Benchmark for NpAl2 (Fd-3m)

Band gap: calculated: HSEsol 0.00 eV; PBEsol 0.00 eV; HSE06 0.00 eV; LDA 0.00 eV; r²SCAN 0.00 eV; PBEsol+SOC 0.00 eV | lab: 0 eV (MgCu2 type, metallic, no gap)
Lattice constant a: calculated: PBEsol 7.644 Å | lab: 7.785 Å (cubic Laves phase)
Density: calculated: PBEsol 8.662 g/cm³; r²SCAN 7.97 g/cm³ | lab: 8.189 g/cm³ (X-ray density)
Net moment: calculated: HSEsol 1.45 μB/atom; LDA 1.329 μB/atom; PBEsol 1.372 μB/atom; HSE06 1.453 μB/atom; r²SCAN 0 μB/atom; PBEsol+SOC 1.197 μB/atom | lab: 0.533 μB (saturation moment per atom, 0 K); 0.4033 μB (saturation moment per atom, bulk magnetization)